Computed values

1. Cu2AlSn in P-6m2: GGA-PBEsol V/N 17 Å3/atom
2. monoclinic CuCo2GaO4 in C2/m, +1.6% biaxial strain in the (100) plane: PET-MAD-S 1.6 (machine-learned potential) strain energy per atom 5.746 meV/atom, ⟨σ_∥⟩ (tension positive) 5.492 GPa
3. CsCl-type RhMg: GGA-PBEsol Fermi velocity averaged over the Fermi surface 5.803 10⁵ m/s, G_VRH 64.05 GPa, polycrystalline Young's modulus (Hill) 164.9 GPa, elastic constant C11 187.5 GPa, elastic constant C12 99.96 GPa, elastic constant C44 82.64 GPa
4. B2 NbRu in Pm-3m: GGA-PBEsol density of electronic states g(E) within roughly 0.2 eV on either side of the Fermi level 1.532 states/eV per atom, Fermi velocity averaged over the Fermi surface 3.448 10⁵ m/s
5. SiGe in P21: PET-OMat-S (machine-learned potential) Debye temperature from elastic constants 407.0 K
6. trigonal TaSbF in P3m1: LDA density of electronic states g(E) within roughly 0.2 eV on either side of the Fermi level 0.368 states/eV per atom, Fermi velocity averaged over the Fermi surface 5.918 10⁵ m/s
7. trigonal ordered Ga0.5Al0.5P0.875As0.125 in P3m1, -0.5% uniaxial strain along [0001]: GFN1-xTB (tight binding) strain energy per atom 0.223 meV/atom, σ_uniaxial (tensile > 0) -0.642 GPa
8. Fe3Pt5 in Pm: GGA-PBEsol E_f -0.1 eV atom⁻¹
9. 2H-silver: PET-OMAD-S (machine-learned potential) lowest q = 0 optical phonon frequency ν_opt (minus sign if imaginary) 75.72 1/cm
10. orthorhombic In3N2As in Imm2, +2% biaxial strain in the (001) plane, other dimensions held: GGA-PBEsol density of electronic states g(E) within roughly 0.2 eV on either side of the Fermi level 0.094 states/eV per atom, strain energy per atom 9.216 meV/atom, ⟨σ_∥⟩ (tension positive) 3.899 GPa
11. tetragonal Ir2GeSi2 in I4/mmm, +2.25% biaxial strain in the (001) plane: PET-OMat-S (machine-learned potential) V/N 17 Å3/atom
12. orthorhombic HfSiO4 (hafnium silicate) in Fmmm: SevenNet-0 (machine-learned potential) V/N 24 Å3/atom [observed: HfSiO4 (I41/amd): volume 10.73 Å³/atom (diffraction)]